DFT results

crystal, space group, case, measured, method, result
Au3Sr2Ge, R-3m, -, -, SCAN+rVV10, mean density of states in a window of roughly ±0.2 eV centred on EF 0.353 states/eV per atom
AlB2-type CrB2, -, +1.5% shear strain between [1-100] and [11-20], "unstrained CrB2 (hexagonal C32 (AlB2-type), P6/mmm): ordered moment = 0.5 μB (single crystal, for Cr, neutron scattering)", r2SCAN+SOC, mean density of states in a window of roughly ±0.2 eV centred on EF 0.397 states/eV per atom; highest spin moment of any atom 2.161 Bohr magnetons; highest atom-resolved orbital moment mL in absolute value 0.010 Bohr magnetons
PbO2, C2/m, +3% uniaxial strain along [010], -, PBEsol, mean density of states in a window of roughly ±0.2 eV centred on EF 0.184 states/eV per atom; strain energy 5.734 meV per atom; uniaxial stress σ (positive in tension) 4.029 GPa
PbCdCu2S2Se2, C2, -, -, MS-PBEl, mean density of states in a window of roughly ±0.2 eV centred on EF 0.217 states/eV per atom
CuNi3Si2, P6/mmm, -, -, PBEsol, mean density of states in a window of roughly ±0.2 eV centred on EF 0.488 states/eV per atom; Hill shear modulus 85.56 GPa; isotropic Young's modulus in the Voigt–Reuss–Hill (VRH) scheme 220.8 GPa; elastic stiffness constant C11 281.3 GPa; elastic stiffness constant C12 124.8 GPa; elastic stiffness constant C13 103.3 GPa
Ir2CaSiGe, I4mm, -, -, LAK, mean density of states in a window of roughly ±0.2 eV centred on EF 0.251 states/eV per atom
Y2ZnAl, Amm2, -, -, PBEsol, mean density of states in a window of roughly ±0.2 eV centred on EF 1.064 states/eV per atom; Fermi velocity averaged over the Fermi surface 2.387 10⁵ m/s; Hill shear modulus 36.41 GPa; isotropic Young's modulus in the Voigt–Reuss–Hill (VRH) scheme 91.50 GPa; direction-averaged Drude plasma frequency 2.962 eV; direction-averaged ρλ 18.09 10⁻¹⁶ Ω m²
Al5N2As3, Cm, -, -, r2SCAN+D3(BJ)+SOC, mean density of states in a window of roughly ±0.2 eV centred on EF 0.020 states/eV per atom